Computed values

crystal	space group	case	theory	remark	result	lab value
K2AuYCl6	Fm-3m	on the lattice of K2AuSbCl6	r2SCAN	-	directionally averaged hole effective mass (harmonic mean) 0.849 m_e	-
CuSbPCl	P3m1	-0.75% biaxial strain in the (0001) plane	PBE+D3(BJ)	doubtful	half-trace of the in-plane stress tensor (compression negative) -0.861 GPa	-
PdNi3Ge2Si2	Pm	-	MACE-MPA-0 (machine-learned potential)	without LO-TO splitting	highest phonon wavenumber at q = 0 (without LO–TO splitting) 331 1/cm	-
AlB6N4As3	Cm	-	PET-MAD-S 1.6 (machine-learned potential)	doubtful: it relaxed to a cell whose proportions differ from the given one's by over 8%; without LO-TO splitting	highest phonon wavenumber at q = 0 (without LO–TO splitting) 1098 1/cm	-
FeCo2Ni	P4/mmm	+2.4% biaxial strain in the (001) plane	SevenNet-0 (machine-learned potential)	-	elastic strain energy 11.12 meV atom⁻¹; half-trace of the in-plane stress tensor (compression negative) 5.770 GPa	-
Lu	P63/mmc	-	r2SCAN	-	volume 29 Å³/atom	volume = 29.50 Å³/atom (diffraction)
Ca3GeS	Pm-3m	-	PET-OMAD-S (machine-learned potential)	-	modulus of rigidity (Hill average) 27.51 GPa; E_VRH 66.92 GPa; C11 112.0 GPa; C12 2.93 GPa; C44 16.74 GPa	-
CaTiO2Te	P3m1	+6.75% shear strain between [0001] and [1-100]	BLYP	-	calculated electronic band gap 0.0 eV	-
Sn5Si6	C2/c	at 2 GPa	PBEsol	-	volume 21 Å³/atom	-
Ni3Sn4	C2/m	at 6 GPa	SevenNet-0 (machine-learned potential)	-	volume 17 Å³/atom	Ni3Sn4 (C2/m) at ambient pressure: volume = 17.86 Å³/atom (diffraction)
ZrNb2N3	Immm	-2.4% biaxial strain in the (100) plane	PET-OMat-S (machine-learned potential)	-	elastic strain energy 20.34 meV atom⁻¹; half-trace of the in-plane stress tensor (compression negative) -12.22 GPa	-
Mn2FePd3	Cmmm	-	PBE	-	density of states N(E) averaged over approximately EF ± 0.2 eV 0.967 states/eV per atom; spin polarization near the Fermi level -8.73 %; maximum local spin moment 3.441 μB	-
A15 Zr3Sn	Pm-3n	-	LDA	-	density of states N(E) averaged over approximately EF ± 0.2 eV 1.384 states/eV per atom	-
CuAl	P-6m2	-1.5% uniaxial strain along [0001]	PBE	-	cell parameter a 2.807 Å; c 4.007 Å; density ρ 5.498 g/cm^3; mean NN distance 2.577 Å; shortest bond length from Al to its first coordination sphere 2.577 Å; maximum first-shell Al–neighbour separation r_max 2.807 Å	unstrained CuAl (body-centered orthorhombic): density = 5.13 g/cm³
Mg3Zn5O8	P3m1	+1% biaxial strain in the (11-20) plane	PBEsol	-	conduction-band effective mass 0.24 m_e	-
YYbAl2O6	P-3m1	-	r2SCAN	-	conduction-band effective mass 0.41 m_e	-
TaW2MoS8	Pmm2	-	GFN1-xTB (tight binding)	-	density of states N(E) averaged over approximately EF ± 0.4 eV 0.375 states/eV per atom; modulus of rigidity (Hill average) 30.88 GPa; E_VRH 79.32 GPa; Poisson's ratio (Voigt–Reuss–Hill average) 0.284	-
RuPO3	-	freestanding sheet	WC	-	D(EF) 0.238 states/eV per atom; spin polarization near the Fermi level -27.30 %; maximum local spin moment 0.794 μB	-
SnSi3C2Ge2	Pm	-	rev-vdW-DF2	-	volume 16 Å³/atom	-
Na2LiCr4O8	Pmmn	-	PBE+U	-	ΔHf -2.2 eV per atom	-
Na2Zn3Te4	P-43m	+0.5% biaxial strain in the (111) plane	LDA	-	cell parameter a 6.351 Å; density ρ 4.878 g/cm^3; mean NN distance 2.731 Å; shortest bond length from Na to its first coordination sphere 2.721 Å; maximum first-shell Na–neighbour separation r_max 2.791 Å; strain along the (111) plane normal -0.762 %	-
Rb2PtC2	P-3m1	-	CHGNet 0.3.0 (machine-learned potential)	-	volume 27 Å³/atom	volume = 26.08 Å³/atom (diffraction)
Cd6SeSTe4	P3	-	LDA	-	conduction-band effective mass 0.05 m_e	-
Li2FeNiO4	I-4m2	+0.8% biaxial strain in the (110) plane	vdW-DF-cx	-	magnetization M 0.4 Bohr magnetons per atom	-
HfTiMo2	P2/m	at 3 GPa	r2SCAN	-	density of states N(E) averaged over approximately EF ± 0.2 eV 1.020 states/eV per atom	-
CuTe	P63/mmc	-	PET-MAD-S 1.6 (machine-learned potential)	-	volume 25 Å³/atom	CuTe (Pmmn): volume = 22.45 Å³/atom (diffraction)
BaTi2O5	C2/m	+1.5% biaxial strain in the (001) plane	PBE	-	maximum first-shell O–neighbour separation r_max 2.190 Å; strain along the (001) plane normal -1.975 %	-
B2 MgLu	Pm-3m	-	PBEsol	-	density ρ 6.605 g/cm^3; mean NN distance 3.193 Å; cell parameter a 3.686 Å; average of the 8 shortest interatomic distances from the Lu site 3.193 Å	a = 3.7 Å (CsCl type)
Co2WMoO8	P2	-	PBEsol+U	-	calculated electronic band gap 0.0 eV	-
MgZnCl4	P2/m	-	MACE-MPA-0+D3(BJ) (machine-learned potential)	-	bulk modulus K 20 GPa	-
TiTa3Co8	P-4m2	-2% biaxial strain in the (001) plane	PBEsol	-	calculated electronic band gap 0.0 eV	-
SnO	-	freestanding sheet, +2% uniaxial strain along a shortest lattice vector	PBEsol	-	mean NN distance 2.217 Å; z_max − z_min of the atomic positions 2.356 Å; shortest bond length from O to its first coordination sphere 2.217 Å; maximum first-shell O–neighbour separation r_max 2.237 Å; in-plane transverse strain -2.166 %	-